Formula & Space group & System & Functional & Remark & Result & measured \\
\hline
PdAl2Se4 & P-42m & - & GGA-PBEsol & - & density of states within about 0.2 eV of the Fermi level 0.642 states/eV per atom; shear modulus (Hill average) 8.17 GPa; Young's modulus (Hill average) 23.02 GPa; elastic constant C11 50.60 GPa; elastic constant C12 46.52 GPa; elastic constant C13 30.72 GPa & - \\
tetragonal AlGa2Fe3 & P4/mmm & - & BEEF-vdW & - & density of states within about 0.2 eV of the Fermi level 1.159 states/eV per atom; spin polarisation near the Fermi level -73.03 %; largest spin moment on one atom 1.218 μB & - \\
hexagonal Mo3W2N5 & P-6m2 & - & HSE & - & density of states within about 0.2 eV of the Fermi level 0.460 states/eV per atom & - \\
tetragonal PdPtFe2 & P4/mmm & +1.6% biaxial strain in the (001) plane & BLYP+SOC & - & density of states within about 0.2 eV of the Fermi level 0.767 states/eV per atom; largest spin moment on one atom 2.900 μB; largest orbital moment on one atom, in size 0.102 μB & - \\
hexagonal Zn3Rh2Ba & P6/mmm & - & DFT-LDA & - & density of states within about 0.2 eV of the Fermi level 0.303 states/eV per atom & - \\
Ba2ZnSbO6 & Fm-3m & on the lattice of Ba2MgSbO6 & vdW-DF2 & - & density of states within about 0.2 eV of the Fermi level 0.962 states/eV per atom & - \\
hexagonal Ga2Ag3Ca & P6/mmm & - & GGA-PBEsol & - & density of states within about 0.2 eV of the Fermi level 0.413 states/eV per atom; shear modulus (Hill average) 34.63 GPa; Young's modulus (Hill average) 90.53 GPa; elastic constant C11 118.7 GPa; elastic constant C12 52.42 GPa; elastic constant C13 55.77 GPa & - \\
tetragonal Pd8Te & I4/mmm & - & GGA-PBEsol & - & density of states within about 0.2 eV of the Fermi level 1.032 states/eV per atom; shear modulus (Hill average) 40.97 GPa; Young's modulus (Hill average) 114.6 GPa; elastic constant C11 278.7 GPa; elastic constant C12 115.3 GPa; elastic constant C13 170.0 GPa & - \\
TiVC & Cmmm & - & AM05 & - & density of states within about 0.2 eV of the Fermi level 0.581 states/eV per atom & - \\
monoclinic In2ScTe2S2 & Cm & - & HISS & - & density of states within about 0.2 eV of the Fermi level 0.277 states/eV per atom & - \\
CdGaAsTe & R3m & - & HSE & - & density of states within about 0.2 eV of the Fermi level 0.015 states/eV per atom & - \\
beta-Sn & I41/amd & -3% uniaxial strain along [110] & TPSS & - & density of states within about 0.2 eV of the Fermi level 0.475 states/eV per atom; mean Fermi velocity 12.65 10⁵ m/s & - \\
WC-type OsB & - & - & GGA-PBEsol & - & density of states within about 0.2 eV of the Fermi level 0.269 states/eV per atom; mean Fermi velocity 7.358 10⁵ m/s; Drude plasma energy (mean over directions) 6.545 eV; Drude plasma energy (in the basal plane) 7.116 eV; Drude plasma energy (along c) 5.219 eV; resistivity times mean free path, ρλ (mean over directions) 9.584 10⁻¹⁶ Ω m² & - \\
LaCu & P63/mmc & on the lattice of LaIr & MS-PBEl & - & density of states within about 0.2 eV of the Fermi level 1.296 states/eV per atom & - \\
tetragonal Cu2CaSi2N & I4/mmm & - & HSE & - & density of states within about 0.2 eV of the Fermi level 0.239 states/eV per atom & - \\
tetragonal CuCoHfSi2 & I-4m2 & on the lattice of HfRhCuSi2 & r²SCAN & - & density of states within about 0.2 eV of the Fermi level 0.664 states/eV per atom & - \\
PtAl7 & Fm-3m & - & PBEsol+SOC & doubtful & density of states within about 0.2 eV of the Fermi level 0.424 states/eV per atom & - \\
hexagonal Al3IrCa3Si2 & P-62m & - & SCAN & doubtful & density of states within about 0.2 eV of the Fermi level 0.658 states/eV per atom & - \\
tetragonal AlInLa2 & P4/mmm & - & r2SCAN+D3(BJ) & - & density of states within about 0.2 eV of the Fermi level 0.422 states/eV per atom; mean Fermi velocity 4.032 10⁵ m/s & - \\
tetragonal Zn2Pt4La & I4/mmm & on the lattice of LaNi4Zn2 & rMS-RPBEl & - & density of states within about 0.2 eV of the Fermi level 0.459 states/eV per atom & - \\
MnO2 & Pnnm & - & DFT-LDA & - & density of states within about 0.2 eV of the Fermi level 0.249 states/eV per atom; largest spin moment on one atom 2.579 μB & MnO2 (rutile, P42/mnm): ordered moment 2.34 μB (for Mn, neutron scattering) \\
trigonal In3NAs2 & P3m1 & +1% biaxial strain in the (10-10) plane & HSE & - & density of states within about 0.2 eV of the Fermi level 0.086 states/eV per atom; energy relative to the unstrained cell 1.752 meV/atom; mean in-plane stress, positive in tension 1.155 GPa & - \\
CoIn2Cu & P4/mmm & - & HSE & not the ground state; doubtful: it relaxed to a cell whose proportions differ from the given one's by over 8% & density of states within about 0.2 eV of the Fermi level 0.336 states/eV per atom; spin polarisation near the Fermi level -24.69 %; largest spin moment on one atom 1.975 μB & - \\
tetragonal AlPt2TiLa & I-4m2 & on the lattice of SrTiPt2Al & HSE & - & density of states within about 0.2 eV of the Fermi level 0.798 states/eV per atom & - \\
Pd5Au2Cu & I4/mmm & - & r²SCAN & doubtful & density of states within about 0.2 eV of the Fermi level 0.783 states/eV per atom & - \\
Nb2VMn & Fm-3m & - & GGA-PBEsol & - & density of states within about 0.2 eV of the Fermi level 1.038 states/eV per atom; mean Fermi velocity 4.381 10⁵ m/s; shear modulus (Hill average) 53.98 GPa; Young's modulus (Hill average) 149.3 GPa; elastic constant C11 348.7 GPa; elastic constant C12 144.3 GPa & - \\
tetragonal MoTaHf2C4 & I4/mmm & - & r²SCAN & - & density of states within about 0.2 eV of the Fermi level 0.292 states/eV per atom & - \\
hexagonal CuAg3 & P63/mmc & on the lattice of Pt3Cu & GGA-PBEsol & - & density of states within about 0.2 eV of the Fermi level 0.316 states/eV per atom & - \\
rhombohedral ScGeSbTe4 & R3m & - & optB86b-vdW & - & density of states within about 0.2 eV of the Fermi level 0.120 states/eV per atom & - \\
cubic Mn4ZrTa & F-43m & - & rev-vdW-DF2+SOC & - & density of states within about 0.2 eV of the Fermi level 1.321 states/eV per atom; largest spin moment on one atom 0.723 μB; largest orbital moment on one atom, in size 0.004 μB & - \\
trigonal Cu2MoTi3 & P-3m1 & - & SCAN+rVV10 & - & density of states within about 0.2 eV of the Fermi level 1.048 states/eV per atom & - \\
TaNb2Mo5 & I4/mmm & - & LDA (VWN) & - & density of states within about 0.2 eV of the Fermi level 0.543 states/eV per atom & - \\